Computed values

| Formula | Symmetry | Case | experimental value | Method | Result |
|---|---|---|---|---|---|
| cubic BaZrO3 | Pm-3m | neutral O vacancy, 40-atom cell | undoped BaZrO3 (cubic perovskite, Pm-3m): band gap 5.3 eV | SCAN | computed widest gap near the Fermi level 2.655 eV; computed gap between filled and empty levels 0.000 eV |
| LiAlH4 | Cmm2 | under +0.75% of biaxial strain in the (110) plane | - | PBEsol0 | computed widest gap near the Fermi level 5.476 eV; computed gap between filled and empty levels 5.476 eV |
| ferroelectric LiTaO3 | - | neutral v_Ta defect, 40-atom cell | undoped LiTaO3 (R3c): band gap 4.71 eV (UV absorption edge) | PBEsol | computed widest gap near the Fermi level 2.384 eV; computed gap between filled and empty levels 0.000 eV |
| chalcopyrite AgAlTe2 | - | In_Al defect, 1 in 10 | undoped AgAlTe2 (I-42d): band gap 2.27 eV | LDA | computed widest gap near the Fermi level 0.898 eV; computed gap between filled and empty levels 0.898 eV |
| HgCdS2 | Cm | - | - | r2SCAN | computed widest gap near the Fermi level 0.583 eV; computed gap between filled and empty levels 0.583 eV |
| ordered InSe0.75S0.25 | P3m1, no. 156 | neutral S_Se defect (site 1 of 3), 32-atom cell | - | HSE06@PBE | computed widest gap near the Fermi level 1.130 eV; computed gap between filled and empty levels 1.130 eV |
| K2GeAs2 | Ibam, no. 72 | neutral Li_i defect, 30-atom cell | - | PBEsol | computed widest gap near the Fermi level 0.677 eV; computed gap between filled and empty levels 0.000 eV |
| zinc-blende ScN | F-43m | Pb substituting for Sc, 1 in 16 | undoped ScN (Fm-3m): band gap 0.9 eV | HSE03 | computed widest gap near the Fermi level 1.958 eV; computed gap between filled and empty levels 0.685 eV; net spin moment of the cell 1 μB; largest spin moment on one atom 0.162 μB |
| ordered GaTe0.5Se0.5 | P63mc, no. 186 | - | GaTe0.5Se0.5 (alloy, monoclinic, C2/m): band gap 1.8 eV (nanostructure, photoluminescence) | PBE+D3(BJ) | computed widest gap near the Fermi level 0.394 eV; computed gap between filled and empty levels 0.394 eV |
| cubic CdSe | F-43m, no. 216 | - | band gap 1.7 eV (sphalerite, 300 K, direct) | MS2 | computed widest gap near the Fermi level 0.933 eV; computed gap between filled and empty levels 0.933 eV |
| Ge2SSe | - | sheet | - | HSE06 | computed widest gap near the Fermi level 1.861 eV; computed gap between filled and empty levels 1.861 eV |
| InAlB4N6 | Cm, no. 8 | - | - | PBEsol | computed widest gap near the Fermi level 2.923 eV; computed gap between filled and empty levels 2.923 eV |